DFT results

Q: What does HLE16 give for Zn2GeSn3O6 [Cm]?
A: The mean electron effective mass is 0.69 m_e.

Task: estimate the OFR2 result for NbTe₂ [P-6m2].
Answer: density of states within about 0.4 eV of the Fermi level 0.779 states/eV per atom

Task: estimate the SCAN result for K₂PdH₃Cl [Amm2].
Answer: onset of strong absorption (10 per μm) 2.825 eV, reflectance at 589 nm 11.48 %, refractive index at 589 nm 2.025, extinction coefficient at 589 nm 0.000, refractive index at 193 nm 1.443 and extinction coefficient at 193 nm 0.758

Task: estimate the DFT-PBEsol result for La₄NbAs₂Te [P2/m] (remark: without LO-TO splitting).
Answer: highest zone-center phonon frequency 179 cm-1

Task: estimate the PET-MAD-S 1.6 (machine-learned potential) result for hexagonal WSi₂ [P6₂22] (-1.6% uniaxial strain along [1-100]).
Answer: energy relative to the unstrained cell 4.265 meV/atom and uniaxial stress, positive in tension -6.638 GPa

Task: estimate the rev-vdW-DF2 result for ZrWS₃Se [Pm] (+4.5% uniaxial strain along [001], other dimensions held).
Answer: calculated band gap 0.00 eV

Task: estimate the DFT-PBEsol result for Mn₅In₂Al [I4/mmm].
Answer: net magnetic moment 1.24 μB/atom

Task: estimate the DFT-PBEsol result for Co₂PdFe₄ [I4mm] (-0.8% biaxial strain in the (110) plane).
Answer: density of states within about 0.2 eV of the Fermi level 0.755 states/eV per atom, spin polarisation near the Fermi level -23.08 %, largest spin moment on one atom 2.760 μB, energy relative to the unstrained cell 1.758 meV/atom and mean in-plane stress, positive in tension -2.970 GPa

Q: What does DFT-PBEsol give for V₆Cr₅Ga [Immm]?
A: The bulk modulus is 226 GPa.

Task: estimate the DFT (LDA) result for LaTaN₂O [P4mm].
Answer: volume 13.2 Å³/atom

Task: estimate the DFT-HSE06 result for Pb2SeS3 [Pmc21].
Answer: density 6.659 g/cm³, mean distance to the nearest neighbour 2.453 Å, lattice constant a 7.624 Å, lattice constant b 6.220 Å and lattice constant c 6.201 Å

Task: estimate the OFR2 result for CrCoFe₆ [I4/mmm] (remark: doubtful).
Answer: density of states within about 0.2 eV of the Fermi level 0.897 states/eV per atom, spin polarisation near the Fermi level -27.01 % and largest spin moment on one atom 2.368 μB

Task: estimate the r2SCAN+D3(BJ) result for C₆Cl₂As₂S₄ [P2₁/c].
Answer: calculated band gap 0.00 eV

Q: What does DFT-PBEsol give for GaAl₅P₆ [P31m]?
A: The lowest optical phonon at the zone centre (negative if imaginary) is 92.30 cm⁻¹, the mean electronic relative permittivity is 8.733, the long-wavelength refractive index (mean over directions) is 2.955 and the birefringence (extraordinary less ordinary index) is 0.063.

Q: What does DFT-r2SCAN give for LaY₂O₄ [Cmcm] (+1.5% biaxial strain in the (001) plane, other dimensions held)?
A: The mean distance to the nearest neighbour is 2.316 Å, the shortest distance from O to its first shell of neighbours is 2.250 Å and the longest distance from O to its first shell of neighbours is 2.613 Å.

As measured, unstrained Bi2Se2Te (R-3m) has a volume of 29.43 Å³/atom (diffraction).
Q: What does HSE06+D3 give for skippenite (Bi2Se2Te) [R-3m] (+2.4% uniaxial strain along [0001])?
A: The volume is 31.5 Å³/atom.